crystal	symmetry	system	theory	remark	result	observed
AuAlSe2	Pmn21	+2.4% uniaxial strain along [100]	PBE0@PBE	doubtful: the k-points may have missed a band edge, or a crossing of bands	calculated Eg 1.75 eV	-
zinc-blende boron phosphide	F-43m	-	LDA	-	one-third of the trace of the high-frequency dielectric tensor 9.178	electronic permittivity 8.2 (zinc-blende)
ZnLiH2	P4/mmm	-	PET-OMAD-S (machine-learned potential)	-	modulus of rigidity (Hill average) 23.93 GPa; Hill-averaged Young's modulus 61.82 GPa; c11 101.2 GPa; c12 62.17 GPa; c13 18.83 GPa; c33 68.47 GPa	-
Al2NP	R3m	Pm chemical order, 50% hetero-pairs	r²SCAN	-	DOS near EF (about ±0.4 eV) 0.049 states/eV per atom	-
Ruddlesden-Popper Sr2ZrO4	I4/mmm	+2.4% biaxial strain in the (001) plane, other dimensions held	PBE	-	calculated Eg 3.06 eV	-
β-germanium(IV) nitride	-	uniaxial ε_[0001] = +2%, ε⊥ = 0	PET-MAD-S 1.6 (machine-learned potential)	-	E(ε) − E(0) 5.824 meV per atom; tension-positive uniaxial stress 7.555 GPa	-
Al3Cu2Co	P4/mmm	-	PBEsol	-	DOS near EF (about ±0.2 eV) 0.368 states/eV per atom; electron spin polarization in an energy window around EF -14.40 %; largest on-site spin moment 0.365 μ_B; intraband plasma frequency ωp (isotropic average) 5.673 eV; intraband plasma energy for polarisation parallel to the basal plane 5.843 eV; unscreened plasma frequency along c 5.316 eV	-
NaBiH6	R-3	+0.75% biaxial strain in the (0001) plane	PBE	doubtful	DOS near EF (about ±0.2 eV) 0.061 states/eV per atom	-
AlIn5P6	Immm	-	PET-OMat-S (machine-learned potential)	without LO-TO splitting	highest-frequency Γ mode without LO–TO splitting 407 cm⁻¹	-
HfNbGe4	F222	-	r²SCAN	-	DOS near EF (about ±0.2 eV) 0.299 states/eV per atom	-
KAs4O6I	P6/mmm	-	HSE06@PBE	-	calculated smallest valence-to-conduction band gap at the same k-point 3.872 eV	-
Zn2SSe	P3m1	-	Stillinger-Weber (force field)	-	mean atomic volume 21.3 Å³/atom	-
Ta2O5	Pmm2	+3.6% biaxial strain in the (001) plane	PBE0@PBE	-	calculated smallest valence-to-conduction band gap at the same k-point 4.741 eV	unstrained Ta2O5 (Amm2): band gap 4.0 eV (powder, diffuse reflectance)
Zn4Fe3	C2/m	-	PBEsol	-	calculated Eg 0.00 eV	-
GaBP2	R3m	+2% equibiaxial strain in (0001), other strain components zero	PBE	-	average nearest-neighbor distance ⟨dNN⟩ 2.103 Å; shortest center-to-vertex distance in the Ga coordination polyhedron 2.293 Å; d_max from Ga to its first coordination shell 2.376 Å	-
FeSi-type OsSi	P213	-	GW (G0W0 from PBE)	-	calculated smallest valence-to-conduction band gap at the same k-point 0.894 eV	band gap 0.34 eV (cubic FeSi type, 300 K)